DFT results

## Pd₃Ni₃GeSi₂ (space group P6̄), biaxially strained by -3% in the (0001) plane
DFT (PBEsol) results
V/N: 12 A^3/atom

## zinc-blende beryllium selenide
revPBE+D3(BJ) results
orientationally averaged electronic relative permittivity ε_r,∞: 6.052
isotropically averaged refractive index n(λ → ∞): 2.460
birefringence n_∥ − n_⊥ relative to the optic axis: 0.000
expt.: electronic permittivity 6.1

## TiWN2 (space group R-3m), at 1.5 GPa
DFT (PBE) results
density of states within about 0.2 eV of the Fermi energy: 0.529 states/eV per atom
average Fermi velocity: 6.047 10⁵ m/s

## Y₃Sc₂InP₆ (space group P3m1)
PET-OMAD-S (machine-learned potential) results
remark: without LO-TO splitting
maximum zone-center phonon frequency (no LO-TO splitting): 336 cm⁻¹